Computed values

CaYGaGeO6 (Pm, #6), (1 2 -1) slab by r²SCAN+rVV10 -> surface energy γ 1.67 J/m2
Hf7AsO16 (P1, #1), (0 1 0) slab by DFT-r2SCAN -> surface energy γ 1.27 J/m2
NbMoInB2 (Pmmn, #59) by r²SCAN+rVV10 -> volume per atom 13.8 Å3/atom
SeO2 (P21) by r²SCAN+rVV10 -> volume per atom 15.3 Å3/atom [expt.: SeO2 (P42/mbc): volume = 14.58 Å³/atom (139 K, diffraction)]
RuPdZnTe (P-4m2, #115), (0 0 1) slab by DFT-r2SCAN -> work function 4.46 eV
ScAgSi (F-43m, #216) by DFT-r2SCAN -> net spin moment 0.00 μB/atom
CaMgTeSe (P21/m, #11) by r²SCAN+rVV10 -> modulus of rigidity 32 GPa, Young's modulus (Y) 80 GPa
KNa2SbSe3 (P213) by DFT-HSE06 -> calculated energy band gap 3.03 eV
Ca4HfN4 (P-1, #2) by DFT-r2SCAN -> B0 95 GPa
H-type La2Si2O7 (P-1), (001) surface, against: SiC by HSE06, as a correction to r²SCAN (remark: from the mean of two faces 0.5 eV apart; about 0.9 eV more on a face of like energy) -> ionization energy I from DFT-HSE06 7.17 eV, electron affinity χ calculated with HSE06 0.41 eV
La16Au23Al7SiI (P1, #1) by DFT-r2SCAN -> volume per atom 24.4 Å3/atom
PbCd2S3 (Pmn21) by r²SCAN+rVV10 -> B0 54 GPa